{"compound": "Cu5 Gd1 Mg1", "space_group": "Pnma", "method": "PBE+U", "E_f [eV/atom]": -0.2}
{"compound": "Al4 As2 Ga3 Sb5", "space_group": "R3m", "method": "PW91", "E_f [eV/atom]": -0.2}
{"compound": "Si2 W1", "space_group": "P6/mmm", "method": "DFT (PBEsol)", "remark": "doubtful: it includes the strain energy of another functional's geometry", "E_f [eV/atom]": 0.2, "measured": "Si2 W1 (I4/mmm): formation enthalpy = -91.8 kJ/mol"}
{"compound": "Hf5 N8 Sn1", "space_group": "F-43m", "method": "DFT (PBEsol)", "remark": "doubtful: it includes the strain energy of another functional's geometry", "E_f [eV/atom]": -1.5}
{"compound": "beta-Sn₃N₄", "method": "DFT (r2SCAN)", "E_f [eV/atom]": 0.2}
{"compound": "HfMoTi2O8", "space_group": "Pmmm", "method": "vdW-DF-cx", "remark": "doubtful: it includes the strain energy of another functional's geometry", "E_f [eV/atom]": -3.0}
{"compound": "WMo6CrN8", "space_group": "Pm", "method": "PET-OMat-S (machine-learned potential)", "E_f [eV/atom]": -0.5}
{"compound": "Cr3 P1", "space_group": "I-42m", "method": "DFT (r2SCAN)", "remark": "doubtful: it includes the strain energy of another functional's geometry", "E_f [eV/atom]": -0.1, "measured": "Cr3 P1 (I-4): formation enthalpy = -184 kJ/mol (give or take 0.017, at 298 K, from vapour pressures by Knudsen effusion)"}
{"compound": "Hg1 Pb2 Se2 Te1", "space_group": "Immm", "method": "DFT (PBE)", "E_f [eV/atom]": -0.3}
{"compound": "Co4 In1 P10", "space_group": "R3m", "method": "DFT (PBE)", "E_f [eV/atom]": -0.1}
{"compound": "Mo2 Nb1 Ti1", "space_group": "Fm-3m", "method": "r2SCAN+rVV10", "E_f [eV/atom]": -0.1}
{"compound": "YGaN2", "space_group": "P3m1", "method": "PET-OMAD-S (machine-learned potential)", "E_f [eV/atom]": -0.9}